Computed values

We ran TASK on RhNa₂ (Fm3̄m) (pressurized to 3 GPa) (remark: doubtful: the run may have ended in a false, metastable or unconverged electronic or spin state) and found that its net magnetization is 0.00 μB per atom. When Ru2NiPtO8 (Immm) (on the lattice of Ru2PdPtO8) is calculated with DFT (r2SCAN), the net magnetization is 0.13 μB per atom. When Ta (Im-3m) is calculated with DFT (r2SCAN), the electron-phonon resistivity at 300 K is 14.3 μΩ-cm. As measured, Ta (Im-3m) has a resistivity of 13.1 μΩ cm (bcc, 300 K). We ran DFT (r2SCAN) on 2H delafossite GaCuO₂ and found that its computed E_g^dir is 2.139 eV. Experimentally, GaCuO2 (Pna21) has an optical gap of 1.47 eV (at an unstated temperature, by diffuse reflectance, on a powder). When LaSiAl (P6₃/mmc) is calculated with optPBE-vdW, the formation enthalpy is -0.68 eV atom⁻¹. We ran DD-r²SCANH on PbRhZrLi (F4̄3m) and found that its computed E_g^dir is 2.161 eV. When TiSb₂ (I4/mmm) is calculated with DFT (r2SCAN), the electron-phonon resistivity at 300 K is 38.4 μΩ-cm. When Mg₄Rb₂KCsP₄ (I4mm) (biaxial ε_∥ = -1%, (100) plane) is calculated with DFT-LDA, the energy difference ΔE with respect to the unstrained lattice is 1.180 meV atom⁻¹ and the average in-plane normal stress (+ tensile, − compressive) is -0.782 GPa. When ZrHfGe₂O₈ (I4̄m2) (biaxial ε_∥ = -3%, (100) plane) is calculated with DFT (r2SCAN), the energy difference ΔE with respect to the unstrained lattice is 35.51 meV atom⁻¹ and the average in-plane normal stress (+ tensile, − compressive) is -17.07 GPa. When Au₂Hf (I4/mmm) is calculated with DFT (r2SCAN) (remark: without LO-TO splitting), the highest phonon wavenumber at q = 0 (without LO–TO splitting) is 145 cm^-1. When CaCuO2 (P4/mmm) (+1.5% uniaxial strain along [110]) is calculated with PET-MAD-S 1.6 (machine-learned potential) (remark: without LO-TO splitting), the highest phonon wavenumber at q = 0 (without LO–TO splitting) is 576 cm^-1. Measurements on CaCuO2 (infinite-layer, P4/mmm) find a highest zone-centre phonon of 573 cm⁻¹ (film, 300 K, infrared reflectivity). We ran DFT (r2SCAN) on Y₂BC₃ (Imm2) and found that its computed E_g is 0.00 eV. We ran hybrid DFT (HSE06) on Sn₃GaC₃N (Pm) and found that its computed E_g^dir is 1.375 eV. When Al₂In₂PSb₃ (P4̄m2) is calculated with DFT (PBEsol), the average electron effective mass is 0.05 m_e. We ran GFN1-xTB (tight binding) on GaP (P4₂/mnm) and found that its average volume per atom is 23.7 Å³/atom. In experiments on GaP (F-43m), the volume is 20.24 Å³/atom (diffraction). When W₄Zr₃HfN₄ (I4mm) is calculated with DFT (PBEsol), the average volume per atom is 13.2 Å³/atom. We ran DFT (PBEsol) on Y6SbAs3Se2 (C2) and found that its K_0 is 80 GPa. We ran optB86b-vdW on MgZr₃ (Pmmm) and found that its average volume per atom is 22.2 Å³/atom. We ran hybrid DFT (HSE06) on Zr₃CN₂ (Cm) (in the Nb₃CN₂ lattice) and found that its DOS within ~0.2 eV of E_F is 0.332 states/eV per atom. When Al₃RuZr₂ (R3̄m) is calculated with HISS (remark: without LO-TO splitting), the highest phonon wavenumber at q = 0 (without LO–TO splitting) is 465 cm^-1. When Zn₄HgS₂Se₃ (R3m) is calculated with DFT (r2SCAN), the formation enthalpy is -0.75 eV atom⁻¹. When NbTaSnO₆ (Cm) is calculated with OFR2, the average electron effective mass is 0.98 m_e. We ran PBEsol+DMFT on Al₃CoNb₃Si₂ (P6̄2m) and found that its maximum long-time d-shell magnetic moment in the paramagnetic phase is 0.121 Bohr magnetons, its maximum equal-time d-shell moment is 1.742 Bohr magnetons and its mass enhancement m*/m is 1.175. When Sb₂Se₃ (P3̄m1) is calculated with HSE06+D3, the computed E_g^dir is 0.570 eV. As measured, Sb2Se3 (orthorhombic, Pnma) has a smallest direct gap of 1.17 eV (298 K).